{"compound": "L12 PtNi3", "space_group": "Pm-3m", "method": "GGA-PBE", "ΔHf [eV per atom]": -0.1}
{"compound": "VSSe", "system": "isolated sheet", "method": "GGA-PBEsol", "near-Fermi-level density of states (DOS, window half-width ≈ 0.2 eV) [states/eV per atom]": 0.663, "spin polarization near the Fermi level [%]": -6.74, "maximum local spin moment [μB]": 0.457}
{"compound": "Co5Ni2SiGe3", "space_group": "P-6m2", "method": "PET-OMat-S (machine-learned potential)", "K0 [GPa]": 170}
{"compound": "BP", "space_group": "P63/mmc", "method": "GFN1-xTB (tight binding)", "elastic stiffness constant C33 [GPa]": 23.44, "elastic stiffness constant C44 [GPa]": 2.49, "polycrystalline Poisson's ratio ν (Hill average)": 0.282, "expt.": "BP (F-43m): Poisson's ratio = 0.15 (polycrystal, derived from nanoindentation modulus and X-ray bulk modulus)"}